Calculated properties

VAu [Pmma], on the lattice of VPt / GGA-PBEsol / near-Fermi-level density of states (DOS, window half-width ≈ 0.2 eV): 1.005 states/eV per atom / average Fermi velocity: 2.758 10⁵ m/s
VCo3 [Pm-3m] / HSEsol / calculated VBM–CBM gap: 0.00 eV
ZnCdSn2P2As2 [C2], +2% uniaxial strain along [001] / PET-MAD-S 1.6 (machine-learned potential) (remark: without LO-TO splitting) / ω_max(Γ): 320 1/cm
Nb3Rh [Pm-3n] / vdW-DF-cx / atomic volume: 16.8 Å^3/atom; vs measured: volume = 16.73 Å³/atom (diffraction)